{"formula": "NaLaAg2Cl6", "sg": "R3", "case": "at 6 GPa", "xc": "evGW0@PBEsol", "theoretical smallest direct gap [eV]": 4.891}
{"formula": "rhombohedral ZnPb3Se2Te2", "sg": "#166", "xc": "DFT-r2SCAN", "volume [Å³/atom]": 29.1}
{"formula": "tetragonal SrCrO2 (strontium chromium oxide)", "sg": "#123", "xc": "PBEsol+U", "magnetic moment per atom [μB/atom]": 0.00}
{"formula": "monoclinic La2Ir5PtCd intermetallic", "sg": "#8", "case": "5 GPa", "xc": "DFT-r2SCAN", "volume [Å³/atom]": 18.9}
{"formula": "monoclinic GdKSeS", "sg": "#10", "xc": "DFT-r2SCAN", "formation energy per atom [eV per atom]": -2.08}
{"formula": "monoclinic NbHfSe2Te2", "sg": "#12", "case": "ε_biax = -1% in the (100) plane", "xc": "rev-vdW-DF2", "volume [Å³/atom]": 25.3}
{"formula": "monoclinic HgCd4Te2Se3", "sg": "#8", "xc": "Stillinger-Weber (force field)", "compression modulus [GPa]": 48}
{"formula": "trigonal W2Ta3CN4", "sg": "#156", "xc": "PET-OMat-S (machine-learned potential)", "volume [Å³/atom]": 10.8}
{"formula": "Nb3W3Mo2", "sg": "Cmm2", "case": "+1% uniaxial strain along [100]", "xc": "DFT-PBEsol", "electronic density of states near the Fermi level (within about 0.2 eV) [states/eV per atom]": 0.573, "strain energy [meV/atom]": 1.597, "uniaxial normal stress (compression negative) [GPa]": 3.342}
{"formula": "ZrSnPtS6", "sg": "P3m1", "case": "+1% biaxial strain in the (0001) plane", "xc": "MVS", "electron effective mass m* [m_e]": 0.70}
{"formula": "In4Al2P5As", "sg": "P3m1", "case": "+0.8% biaxial strain in the (0001) plane", "xc": "DFT-PBEsol", "volume [Å³/atom]": 24.4}
{"formula": "monoclinic HfTa2W8 intermetallic", "sg": "#12", "xc": "r2SCAN+rVV10+SOC", "theoretical electronic band gap [eV]": 0.00}
{"formula": "PtCu3Al6", "sg": "P3m1", "case": "+2.4% biaxial strain in the (0001) plane", "xc": "EAM (force field)", "strain energy [meV/atom]": 7.282, "average in-plane stress (tensile positive) [GPa]": 2.857}
{"formula": "GaIn3N2Sb2", "sg": "Pm", "case": "+2.4% uniaxial strain along [001]", "xc": "DFT-r2SCAN", "remark": "doubtful: the average over energy may be far from the value at the Fermi level itself, and can even change the other way", "electronic density of states near the Fermi level (within about 0.2 eV) [states/eV per atom]": 0.312}
{"formula": "rhombohedral InGaMgO4 (indium gallium magnesium oxide)", "sg": "#160", "xc": "r2SCAN+D3(BJ)", "volume [Å³/atom]": 11.5}
{"formula": "Cu3Ti-type SnCu3", "xc": "DFT-r2SCAN", "electronic density of states near the Fermi level (within about 0.2 eV) [states/eV per atom]": 0.259}
{"formula": "trigonal W2Si (tungsten silicide)", "sg": "#162", "xc": "DFT-PBEsol", "theoretical electronic band gap [eV]": 0.00}
{"formula": "cubic perovskite CdTiO3", "sg": "Pm-3m", "xc": "DFT-r2SCAN", "formation energy per atom [eV per atom]": -2.38, "observed": "CdTiO3 (R-3): formation enthalpy -1231 kJ/mol (298 K, Barin's thermochemical tables)"}
{"formula": "tetragonal Cd5Cu3 intermetallic", "sg": "#107", "xc": "PET-MAD-S 1.6 (machine-learned potential)", "volume [Å³/atom]": 17.1}
{"formula": "orthorhombic Fe3Co3Ni2 intermetallic", "sg": "#69", "case": "cell parameters taken from Fe3Co3Pd2", "xc": "DFT-HSE06", "magnetic moment per atom [μB/atom]": 2.17}
{"formula": "cubic Rh4Ni3PtGe4 (rhodium nickel platinum germanide)", "sg": "#215", "case": "6 GPa", "xc": "DFT-PBEsol", "volume [Å³/atom]": 14.2}
{"formula": "monoclinic KHCl2", "sg": "#11", "xc": "rev-vdW-DF2", "theoretical smallest direct gap [eV]": 5.159}
{"formula": "Pd2Ge3", "sg": "P63/mmc", "xc": "DFT-HSE06", "electronic density of states near the Fermi level (within about 0.2 eV) [states/eV per atom]": 0.281}
{"formula": "orthorhombic TiSn2 intermetallic", "sg": "#70", "case": "cell parameters taken from MoSn2", "xc": "DFT-PBEsol", "Debye temperature (elastic) [K]": 291.5}